| compound | symmetry | system | method | calculated smallest valence-to-conduction band gap at the same k-point [eV] | experiment |
|---|---|---|---|---|---|
| In2AlN3 | I-4m2 | +3.6% uniaxial strain along [001], other dimensions held | HSE06@PBE | 1.292 | - |
| O3-NaRhO2 | R-3m | - | r2SCAN meta-GGA | 1.865 | band gap 1.8 eV (298 K, UV-vis diffuse reflectance) |
| HfO2 | I41/amd | at the lattice parameters of TiO2 | r2SCAN meta-GGA | 5.267 | unstrained HfO2 (monoclinic, P21/c): smallest direct gap 5.61 eV (powder, 300 K, diffuse reflectance) |
| SnSiO4 | Cmmm | - | GW (G₀W₀@PBE) | 4.145 | - |
| InAl2As3 | I-4m2 | - | HSE06 hybrid DFT | 1.904 | - |
| rock-salt NaCl | Fm-3m | - | revPBE | 5.471 | band gap 8.44 eV (rock salt (B1)) |
| ferroselite (FeSe2) | - | under biaxial strain of +2.4% in the (100) plane, other dimensions fixed | WC | 0.875 | - |
| cubic Li3Sb | - | - | HSE06@PBE | 3.167 | Li3Sb (Fm-3m): smallest direct gap 3.1 eV (film, optical) |
| hexagonal diamond Si | P63/mmc | (10-10) in-plane biaxial strain of +3% | DFT (PBE) | 0.832 | unstrained Si (phase not stated): smallest direct gap 3.4 eV (4.2 K, at Γ point) |
| Sr2GaTaO6 | I4/m | - | r²SCAN+rVV10 | 4.646 | - |
| LiBaF3 | Pm-3m | under uniaxial strain of +1% in the [001] direction | DFT (PBEsol) | 6.537 | unstrained LiBaF3 (Pm-3m): band gap 9.8 eV |
| 2H-CuAlO2 | P63/mmc | - | AM05 | 2.630 | - |